Simulation summary

rev-vdW-DF2 run on molybdomenite (PbSeO₃) finished: formation enthalpy = -1.1 eV/atom; vs measured: formation enthalpy = -532.08 kJ/mol (single crystal, 298 K, solution calorimetry)
HSE06 run on Rb₃PO₄ (#198) finished: computed electronic band gap = 5.6 eV
PBEsol run on Ni3CdInS2 (R-3m) finished: electron-phonon resistivity at 300 K along the direction of highest conductivity = 19.25 micro-ohm cm, ratio of the resistivity along the least conductive direction to that along the most conductive = 1.57, electron-phonon resistivity at 77 K in the Ziman approximation = 3.41 micro-ohm cm, phonon-limited TCR at 300 K = 0.37 % per K, Drude scattering time τ at 300 K = 18.9 fs, ħω_p (PBEsol) = 3.44 eV
r²SCAN run on ScYSb₂ (#123) finished: resistivity ρ at 300 K = 25 micro-ohm cm
HSE06 run on TiCaN₂ (#59) finished: computed minimum direct band gap = 1.84 eV
r2SCAN+rVV10 run on NbSr₂O₄ (#123) finished: magnetic moment per atom = 0.0 μB per atom
r2SCAN+rVV10 run on La₂PI₂ (#164) finished: formation enthalpy = -1.8 eV/atom
r2SCAN+rVV10 run on MgGa2Se4 (R-3m) finished: volume per atom = 24 Å3/atom
r²SCAN run on θ-TaN (P-6m2) finished: computed electronic band gap = 0.0 eV; vs measured: TaN (ε, hexagonal, P-62m): band gap = 0 eV (a metal, no gap)
r2SCAN+rVV10 run on CdAgTlSe₂ (#156) finished: static ε_r = 22
PBEsol, harmonic run on NaCl-type YS, element: Y, at: L finished: 1D u_rms (Y, 298 K, PBEsol) = 0.084 Å
r2SCAN+rVV10 with independent particles and HSE06's gap, at 589 nm run on Ba2ZnO2Br2 (C2/m), gap: HSE06, wavelength: 589, thickness: 500 finished: sub-direct-gap refractive index n(589 nm) = 1.92, birefringence at 589 nm (if below the direct band gap) = 0.028
r2SCAN+rVV10 run on NbK₂P₂ (#72) finished: formation enthalpy = -0.7 eV/atom
r²SCAN run on Zn3Al4Zr3N10 (R3m) finished: formation enthalpy = -1.3 eV/atom
r²SCAN run on RbAsO₂ (#57) finished: volume per atom = 20 Å3/atom; vs measured: volume = 19.13 Å³/atom (diffraction)
r2SCAN, Reuss's bound at 300 K run on MgBe4S5 (I-4) finished: r2SCAN Reuss-averaged bulk modulus at 300 K = 84.5 GPa
r2SCAN+rVV10 run on Sr₃As₈P₆ (#14) (remark: without LO-TO splitting) finished: highest optical phonon frequency at Γ = 377 cm⁻¹
r2SCAN+rVV10 run on ZnLaSb₂ (#129) finished: ρ = 7.11 g cm⁻³, formation energy ΔE_cp relative to the most competing phases = 66 meV/atom, E_coh per atom = 3.64 eV/atom, density of states at the Fermi level = 0.36 per eV per atom
r²SCAN run on double perovskite InNaRb₂F₆ finished: static ε_r = 7
r2SCAN+rVV10 run on Tl₂Se₃Cl₂ (#5) finished: formation enthalpy = -0.7 eV/atom
PBEsol run on NiLiGe (#129) finished: electron-phonon resistivity at 300 K along the direction of highest conductivity = 13.92 micro-ohm cm, ratio of the resistivity along the least conductive direction to that along the most conductive = 10.25, resistivity of a square wire of width 8 nm at 300 K = 22.5 micro-ohm cm
r²SCAN run on Rh₆MgY₄Ge₆ (#229) finished: formation enthalpy = -1.0 eV/atom
r²SCAN run on Cd₂B₅O₉I·H₂O (#1) finished: formation enthalpy = -2.0 eV/atom
r²SCAN run on FeP4 (C2221) finished: conduction-band effective mass = 0.70 m₀